compound & symmetry & system & theory & remark & longitudinal speed of sound in a polycrystal [km/s] & transverse speed of sound in a polycrystal [km/s] & elastic Debye temperature [K] & measured \\
\hline
CrFeMn$_2$ & Fm$\bar{3}$m & - & PET-OMat-S (machine-learned potential) & doubtful: the cell is unstable against strain in DFT & 5.466 & 3.110 & 454.6 & - \\
Zr4Ir7Ge6 & Im-3m & - & PET-OMat-S (machine-learned potential) & - & 4.990 & 2.700 & 352.9 & - \\
GaNiTa & F$\bar{4}$3m & - & SevenNet-l3i5 (machine-learned potential) & - & 4.263 & 1.358 & 184.0 & - \\
CrFeV$_2$ & Fm$\bar{3}$m & - & MACE-MPA-0 (machine-learned potential) & - & 7.199 & 3.739 & 542.6 & - \\
Al$_4$AsGa$_2$P$_5$ & P3m1 & - & GGA-PBEsol & - & 6.770 & 3.833 & 461.8 & - \\
PbPdTi & F$\bar{4}$3m & - & PET-OMat-S+D3(BJ) (machine-learned potential) & - & 4.327 & 2.101 & 258.2 & - \\
Cs2SiH6 & Fm-3m & - & PET-OMAD-S (machine-learned potential) & - & 2.814 & 1.535 & 201.2 & - \\
Co$_2$Cr$_2$GaIr$_2$Si & P$\bar{4}$m2 & - & GGA-PBEsol & - & 5.429 & 2.535 & 367.4 & - \\
Cs$_3$NaNb$_4$O$_{12}$ & Im$\bar{3}$m & - & SevenNet-0 (machine-learned potential) & - & 7.268 & 4.181 & 572.5 & - \\
AlMnPb & P4/nmm & - & GGA-PBEsol & - & 4.029 & 2.335 & 293.7 & - \\
Bi$_4$Cd$_3$Cu$_4$Pb & P$\bar{4}$3m & - & PET-OMAD-S (machine-learned potential) & - & 2.939 & 1.279 & 151.7 & - \\
Co & Fm$\bar{3}$m & - & MEAM (force field) & - & 5.942 & 3.159 & 471.8 & Debye temperature 410 K (cubic); Co (P63/mmc): longitudinal speed of sound 5.88 km/s (293 K), transverse speed of sound 3000 m/s \\
antiperovskite OSnSr$_3$ & Pm$\bar{3}$m & - & vdW-DF2 & - & 4.361 & 2.691 & 287.8 & - \\
FeGaTi & I4mm & - & r²SCAN & doubtful & 5.630 & 3.176 & 436.9 & - \\
B$_6$Sr & Pm$\bar{3}$m & on the lattice of CaB6 & GGA-PBEsol & - & 9.592 & 5.757 & 878.4 & unstrained B6Sr (Pm-3m): Debye temperature 889 K \\
LaZn3O4 & Pm-3n & - & SevenNet-0 (machine-learned potential) & - & 5.194 & 2.215 & 316.9 & - \\
L12 AgCu3 & Pm-3m & on the lattice of PdCu3 & PET-MAD-S 1.6 (machine-learned potential) & - & 4.713 & 2.288 & 331.1 & - \\
A15 GeMo$_3$ & - & - & GGA-PBEsol & - & 6.518 & 3.574 & 483.6 & Debye temperature 510 K (polycrystal, calorimetric, low-temperature specific heat) \\
B$_6$Mn$_5$ & Cmmm & spins ferromagnetic & GGA-PBEsol & - & 8.865 & 5.254 & 872.2 & - \\
ZnTiH6 & Fm-3m & - & PET-MAD-S 1.6 (machine-learned potential) & doubtful: the cell is unstable against strain in DFT & 6.356 & 3.502 & 520.0 & - \\
Mn2Ir4GaAl & P4/mmm & - & DFT-LDA & - & 5.184 & 2.620 & 370.1 & - \\
perovskite F$_3$KYb & - & - & SevenNet-l3i5 (machine-learned potential) & - & 4.274 & 2.387 & 306.4 & - \\
Mn4Co3Ni & P4/mmm & - & r²SCAN & - & 6.478 & 3.680 & 536.5 & - \\
Fe$_2$MnSi$_3$ & Cmmm & - & GGA-PBEsol & - & 7.864 & 4.486 & 633.5 & - \\
GeSiSn$_2$V$_{12}$ & Fm$\bar{3}$ & - & PET-OMat-S (machine-learned potential) & - & 5.595 & 2.619 & 361.5 & - \\
CdHg$_2$La & Fm$\bar{3}$m & - & r²SCAN & - & 2.832 & 1.267 & 145.1 & - \\
CuFeSb & P4/nmm & - & r²SCAN & - & 4.460 & 2.326 & 307.9 & - \\
Fe$_{12}$Mn$_3$Ni & Pm$\bar{3}$m & - & PET-OMat-S (machine-learned potential) & - & 5.685 & 3.043 & 450.8 & - \\
face-centered cubic Ti & - & - & GFN1-xTB (tight binding) & - & 7.333 & 3.745 & 473.5 & Ti (P63/mmc): transverse speed of sound 3182 m/s (293 K); Ti (hcp, P63/mmc): longitudinal speed of sound 6021 m/s, or 6.021 km/s (polycrystal); Ti (phase not stated): Debye temperature 420 K (mostly from low-temperature calorimetry) \\
IrMnSnZr & F$\bar{4}$3m & on the lattice of TiMnIrSn & GGA-PBEsol & doubtful & 6.032 & 3.127 & 426.2 & - \\
Al$_2$FeIr$_2$MnTa$_2$ & P$\bar{4}$m2 & - & r²SCAN & - & 5.484 & 2.984 & 410.1 & - \\
Ta3CoAu2Zn6 & Cmmm & - & GGA-PBEsol & not the ground state & 4.280 & 2.127 & 289.4 & - \\